DFT results

tetragonal perovskite PbTiO₃, under an applied pressure of 8 GPa
functional: PBE
mean atomic volume: 12.2 Å³ per atom
experiment: PbTiO3 (P4mm) at ambient pressure: volume 12.63 Å³/atom (diffraction)

rock-salt KCl (Fm-3m)
functional: PBEsol
mean atomic volume: 30.1 Å³ per atom
experiment: volume 30.94 Å³/atom (diffraction)

delta′-NbN (P63/mmc), +1% biaxial strain in the (0001) plane
functional: PBEsol
mean atomic volume: 10.6 Å³ per atom
experiment: unstrained NbN (P63/mmc): volume 10.55 Å³/atom (diffraction)

B₄As₃N (P4̄3m, no. 215)
functional: PET-OMAD-S (machine-learned potential)
mean atomic volume: 11.5 Å³ per atom

HfNbC₂ (P6̄m2, no. 187)
functional: PBEsol
mean atomic volume: 12.0 Å³ per atom

ScGa₂AlN₄ (P4̄2m, no. 111)
functional: PBEsol
mean atomic volume: 11.8 Å³ per atom

rock-salt NaBr
functional: PBE
mean atomic volume: 27.6 Å³ per atom
experiment: volume 26.64 Å³/atom (diffraction)

Na₂HgO₂ (I4/mmm, no. 139), under biaxial strain of -4.5% in the (001) plane
functional: PBEsol
mean atomic volume: 14.3 Å³ per atom
experiment: unstrained Na2HgO2 (I4/mmm): volume 15.58 Å³/atom (diffraction)

GaAlN2 (P4/mmm), -0.75% uniaxial strain along [110]
functional: revPBE+D3(BJ)
mean atomic volume: 8.7 Å³ per atom

hcp Hf (P6₃/mmc, no. 194), under an applied pressure of 1 GPa
functional: r2SCAN
mean atomic volume: 22.1 Å³ per atom
experiment: Hf (P63/mmc) at ambient pressure: volume 22.38 Å³/atom (diffraction)

HfZrTi2N4 (I-4m2)
functional: r2SCAN
mean atomic volume: 10.8 Å³ per atom

SrZn2Sb2 (P-3m1)
functional: PBEsol
mean atomic volume: 26.5 Å³ per atom
experiment: volume 27.06 Å³/atom (diffraction)